First-principles data

Ba3Sr3P3ICl2 (space group Cm), -3.6% biaxial strain in the (001) plane, other dimensions held / LDA / calculated energy gap 1.1 eV
MnAu5 (space group Cmmm) / PBEsol+DMFT / calculated energy gap 0.0 eV
ordered Cd0.5Hg0.5S (space group P3m1), 3 + 3 superlattice / HSE06 / calculated energy gap 0.9 eV
YRuAl2 (space group Cmcm), on the lattice of YCoAl2 / HSE06 / calculated energy gap 0.0 eV
ordered Ba0.5Sr1.5Zn (space group P4mm) / HSE06 / calculated energy gap 0.0 eV
Rh3P3I5Cl (space group P31m) / HSE06+D3(BJ) / calculated energy gap 0.6 eV
PtCoNi2Ge2 (space group P4mm) / HSE06 / calculated energy gap 0.0 eV
Cd2OS (space group P3m1), at 2 GPa / r²SCAN / calculated energy gap 0.0 eV
TiRhAl (space group P63/mmc) / HISS / calculated energy gap 0.0 eV
Ir2PdMg3 (space group Cmmm) / HSE06 / calculated energy gap 0.0 eV
Pt2Cu3Al3 (space group P-62m), on the lattice of Ni2Cu3Al3 / revTPSS / calculated energy gap 0.0 eV
alpha-SnS (space group Pnma) / WC / calculated energy gap 0.9 eV [measured: band gap = 1.1 eV (herzenbergite, indirect)]
VSCl (space group C2/m) / LDA / calculated energy gap 0.0 eV
ordered Cs0.5K0.5CaAs (space group P4mm) / HSE06 / calculated energy gap 1.9 eV
Hg7Se5Te2 (space group R3m) / HSE06 / calculated energy gap 0.0 eV
ordered Sn0.25Ge0.75 (space group R3m) / HSEsol / calculated energy gap 0.0 eV
CdCu2GeTeSe3 (space group Cm) / PBEsol0 / calculated energy gap 1.3 eV
Al2CO (aluminium monoxycarbide) (space group R-3m), +1.5% biaxial strain in the (10-10) plane / PBE0 / calculated energy gap 2.3 eV
Ti2AgIn (space group P4/mmm) / HSE06 / calculated energy gap 0.0 eV
In3GaN2As2 (space group Cm), +1% biaxial strain in the (010) plane, other dimensions held / revM11 / calculated energy gap 4.0 eV
V (vanadium metal) (space group Pm-3n) / r2SCAN+rVV10 / calculated energy gap 0.0 eV [measured: V (phase not stated): band gap = 0 eV (metallic, no gap)]
In2GaAl3N6 (space group P3m1) / r²SCAN / calculated energy gap 1.1 eV
Al5C3N (space group P63mc), +2% biaxial strain in the (0001) plane / HSE06 / calculated energy gap 1.7 eV [measured: unstrained Al5C3N (alloy, P63/mmc): band gap = 2.2 eV]
Mg4AuIn (space group I422) / HSE06 / calculated energy gap 0.0 eV